Computed values

1. InAl<sub>5</sub>SbAs<sub>5</sub> (P3m1, no. 156), at 1 GPa: GGA-PBEsol median energy of the optical transitions 3.950 eV
2. Ca<sub>2</sub>SnO<sub>4</sub> (Pbam, no. 55), (010) biaxial strain, ε = +3%: r²SCAN volume 13.5 Å³/atom; vs experiment: unstrained Ca2SnO4 (Pbam): volume 13.02 Å³/atom (diffraction)
3. Zr3Ru2Si4 (C2/m): r²SCAN density of states within about 0.2 eV of the Fermi level 0.449 states/eV per atom
4. Zr<sub>2</sub>PbP (P6<sub>3</sub>/mmc, no. 194), (10-10) biaxial strain, ε = -1%: PET-MAD-S 1.6 (machine-learned potential) energy relative to the unstrained cell 2.118 meV/atom, mean in-plane stress, positive in tension -1.454 GPa